Calculated properties

Formula & Space group & Case & Functional & Remark & Top optical phonon [cm⁻¹] & lab value \\
\hline
SrBi2S6 & P-31m & -1% uniaxial strain along [1-100] & r2SCAN & without LO-TO splitting & 302 & - \\
CaTiPt2Ga & I-4m2 & - & r2SCAN & without LO-TO splitting & 259 & - \\
H$_{2}$SeCl & #1 & at 4 GPa & r2SCAN+D3(BJ) & without LO-TO splitting & 2353 & - \\
RuPd$_{2}$NiGe$_{2}$ & #115 & under uniaxial strain of +1% in the [001] direction & PBEsol & without LO-TO splitting & 282 & - \\
Hg$_{3}$Se$_{2}$Te & #44 & - & optB88-vdW & without LO-TO splitting & 162 & - \\
NaFeO$_{3}$ & #167 & in the unit cell of NaRuO$_{3}$ & CHGNet 0.3.0 (machine-learned potential) & without LO-TO splitting & 460 & - \\
SiSe$_{2}$ & #154 & - & PBEsol & without LO-TO splitting & 428 & SiSe2 (bulk chain structure of edge-sharing tetrahedra, Ibam): highest zone-centre phonon 515 cm⁻¹ (Raman) \\
CuHg$_{2}$InTeS$_{3}$ & #1 & - & MACE-MPA-0 (machine-learned potential) & without LO-TO splitting & 268 & - \\